Crystal, Space group, System, Theory, Remark, Result, expt.
Zr2PbBaO6, Pmm2, [001] axis strained uniaxially by +3%, HSE06@PBE, -, theoretical direct band gap 5.059 eV, -
Ni4CoSi10, R-3m, -1.2% biaxial strain parallel to (0001), PET-OMat-S (machine-learned potential), -, E_strained − E_unstrained 2.624 meV/atom; average in-plane stress (σxx + σyy)/2 (tensile > 0) -2.663 GPa, -
Ga2InN3, P-3m1, +2% uniaxial strain along [11-20], PBE, -, theoretical band gap 0.2 eV, -
SnGe2SiO8, Pmmm, -, PBEsol, doubtful: it includes the strain energy of another functional's geometry, ΔEf -1.9 eV atom⁻¹, -
Sb2Te3, R-3m, at 6 GPa, PBE+D4, -, V/N 28 Å3/atom, Sb2Te3 (R-3m) at ambient pressure: volume 31.24 Å³/atom (diffraction)
chromium(III) nitride (CrN), I4/mmm, -, rVV10, -, VRH shear modulus G 146.4 GPa; Young's modulus E in the Hill approximation 365.1 GPa; largest single-site spin moment (m_max) 2.064 μB; Poisson's ratio (Hill) 0.247; longitudinal wave velocity of the polycrystalline aggregate 8.485 km/s; shear sound speed (polycrystalline) 4.920 km/s, "CrN (B1-NaCl, Fm-3m): Young's modulus 400 GPa; CrN (Fm-3m): Poisson's ratio 0.22 (film); CrN (orthorhombic antiferromagnetic, Pnma): ordered moment 2.36 μB (for Cr, neutron diffraction)"
VTaSe4, Cmmm, -0.75% uniaxial strain along [001], CHGNet 0.3.0 (machine-learned potential), -, E_strained − E_unstrained 0.173 meV/atom; uniaxial normal stress (compression negative) -0.289 GPa, -
PtVSSe3, Pm, -, r2SCAN+rVV10, -, magnetic moment 0.2 μB per atom, -